Computed values

Calculations on Ga2NP (space group P-6m2) with PBE+rVV10L (remark: doubtful) yield a density of states within about 0.2 eV of the Fermi level of 0.070 states/eV per atom.
Calculations on Ir2GeSi (space group P2_1) (-1.5% equibiaxial strain in (001)) with GGA-PBE (remark: doubtful) yield a density of states within about 0.2 eV of the Fermi level of 0.117 states/eV per atom.
Calculations on TiHf3C3N (space group R3m) (+2% biaxial strain in the (0001) plane) with GGA-PBE yield a density of states within about 0.2 eV of the Fermi level of 0.145 states/eV per atom, an energy relative to the unstrained cell of 15.58 meV/atom and a mean in-plane stress, positive in tension of 10.35 GPa.
With GGA-PBEsol, we obtain for CoAu2CuSn4 (space group P2/m) (+1.5% uniaxial strain along [001], other dimensions held) a density of states within about 0.2 eV of the Fermi level of 0.531 states/eV per atom, an energy relative to the unstrained cell of 1.907 meV/atom and a uniaxial stress, positive in tension of 2.122 GPa.
With WC, we obtain for B2 AuTi (space group Pm-3m) a density of states within about 0.2 eV of the Fermi level of 1.249 states/eV per atom, a mean Fermi velocity of 2.749 10⁵ m/s, a spin polarisation near the Fermi level of 25.52 % and a largest spin moment on one atom of 0.782 μB. Experimentally, AuTi (orthorhombic Pmma) has an ordered moment of 0.15 μB (for Ti, neutron diffraction).
Calculations on Mg3B5C (space group Amm2) (+2.4% equibiaxial strain in (010)) with AM05 yield a density of states within about 0.2 eV of the Fermi level of 0.163 states/eV per atom.
With DFT-LDA, we obtain for PbSi3C2Ge2 (space group Cm) a density of states within about 0.2 eV of the Fermi level of 0.266 states/eV per atom.
Calculations on NbHfN2 (space group P-3m1) with GGA-PBE (remark: doubtful) yield a density of states within about 0.2 eV of the Fermi level of 0.276 states/eV per atom.